Simulation summary

LaPb$_2$TaO$_6$ in C2/m, no. 12
functional: r²SCAN
mean atomic volume: 15.6 Å³ per atom

LaYAl2O6 in P4/mmm
functional: LAK
mean atomic volume: 10.6 Å³ per atom

MnSnN$_2$ in C2/m, no. 12, biaxially strained by +1.6% in the (010) plane
functional: GGA-PBE
mean atomic volume: 12.2 Å³ per atom

NaP$_2$SbSe$_6$ in C2, no. 5
functional: r2SCAN+D3(BJ)
mean atomic volume: 26.5 Å³ per atom

delta-TiN, uniaxially strained by -1% along [001]
functional: GGA-PBEsol
mean atomic volume: 9.2 Å³ per atom
expt.: unstrained TiN (Fm-3m): volume 9.49 Å³/atom (diffraction)

W$_3$Ag$_2$ in Fmmm, no. 69
functional: EAM (force field)
mean atomic volume: 16.8 Å³ per atom

SnO2 in P6222
functional: GGA-PBEsol
mean atomic volume: 22.7 Å³ per atom
expt.: SnO2 (P42/mnm): volume 11.92 Å³/atom (diffraction)

YTi$_4$Cu$_3$O$_{12}$ in Im$\bar{3}$, no. 204
functional: CHGNet 0.3.0 (machine-learned potential)
mean atomic volume: 10.4 Å³ per atom

HfC in P63mc
functional: MS2
mean atomic volume: 14.3 Å³ per atom

M'-YTaO4 in P2/c, -2% uniaxial strain along [010]
functional: GGA-PBE
mean atomic volume: 12.5 Å³ per atom
expt.: unstrained YTaO4 (P2/c): volume 12.21 Å³/atom (diffraction)

WRuO4 in Cmmm, -2.4% biaxial strain in the (001) plane
functional: PET-MAD-S 1.6 (machine-learned potential)
mean atomic volume: 10.8 Å³ per atom

ScNbO$_4$ in P$\bar{4}$m2, no. 115
functional: MACE-MPA-0 (machine-learned potential)
mean atomic volume: 10.9 Å³ per atom

Sn$_3$GeSi$_2$N$_8$ in Pm, no. 6, biaxially strained by +1.6% in the (010) plane
functional: PBE+D3(BJ)
mean atomic volume: 14.3 Å³ per atom

SiO$_2$ in P6$_2$22, no. 180
functional: MACE-MPA-0 (machine-learned potential)
mean atomic volume: 14.0 Å³ per atom
expt.: volume 13.23 Å³/atom (diffraction)

CoNi$_3$Si$_8$ in C2/m, no. 12, uniaxially strained by +1.5% along [010]
functional: PET-MAD-S 1.6 (machine-learned potential)
mean atomic volume: 12.8 Å³ per atom

AgO4I in I-42m, +2% biaxial strain in the (001) plane
functional: vdW-DF
mean atomic volume: 17.9 Å³ per atom
expt.: unstrained AgO4I (I41/a): volume 14.51 Å³/atom (diffraction)

In$_2$Al$_2$GaAs$_5$ in C2, no. 5
functional: GGA-PBEsol
mean atomic volume: 24.8 Å³ per atom

Na5Mn2Ni5O12 in C2
functional: PBE+U
mean atomic volume: 10.2 Å³ per atom

Zr$_2$FeIr$_5$B$_2$ in P4/mbm, no. 127
functional: GGA-PBE
mean atomic volume: 13.8 Å³ per atom

InAl$_4$N$_5$ in R$\bar{3}$m, no. 166, biaxially strained by -0.75% in the (0001) plane
functional: AM05
mean atomic volume: 9.1 Å³ per atom

HfIr$_3$Rh$_3$As$_4$ in Amm2, no. 38, biaxially strained by +1% in the (100) plane
functional: MACE-MPA-0 (machine-learned potential)
mean atomic volume: 16.0 Å³ per atom

CsCl-type CsI in Pm-3m
functional: PW91
mean atomic volume: 50.5 Å³ per atom
expt.: volume 47.62 Å³/atom (diffraction)

Ga$_2$NP in R3m, no. 160, P = 6 GPa
functional: GGA-PBE
mean atomic volume: 15.3 Å³ per atom

HfTiO$_4$ in R$\bar{3}$m, no. 166, P = 20 GPa
functional: MACE-MPA-0 (machine-learned potential)
mean atomic volume: 9.4 Å³ per atom